{"formula": "Rh4Ga3Ni4LiO16", "sg": "P-4m2, no. 115", "xc": "r2SCAN", "remark": "the magnetic order is undecided", "net spin moment [μB per atom]": 0.21}
{"formula": "ditungsten trinitride", "sg": "P63/mcm, no. 193", "case": "(10-12) surface", "xc": "r2SCAN", "vacuum work function [eV]": 4.69}
{"formula": "Ni3Nb7O20 (nickel niobium oxide)", "sg": "Cmmm, no. 65", "case": "(110) surface", "xc": "r2SCAN", "surface energy σ [J/m2]": 1.08}
{"formula": "B-diniobium pentoxide", "sg": "C2/c, no. 15", "xc": "HSE06", "theoretical lowest direct bandgap [eV]": 4.22, "theoretical band gap in the presence of spin-orbit coupling [eV]": 4.07, "observed": "Nb2O5 (orthorhombic T-phase, Pbam): band gap 3.42 eV (powder, UV-vis spectroscopy); Nb2O5 (phase not stated): band gap 3.4 eV (n-type)"}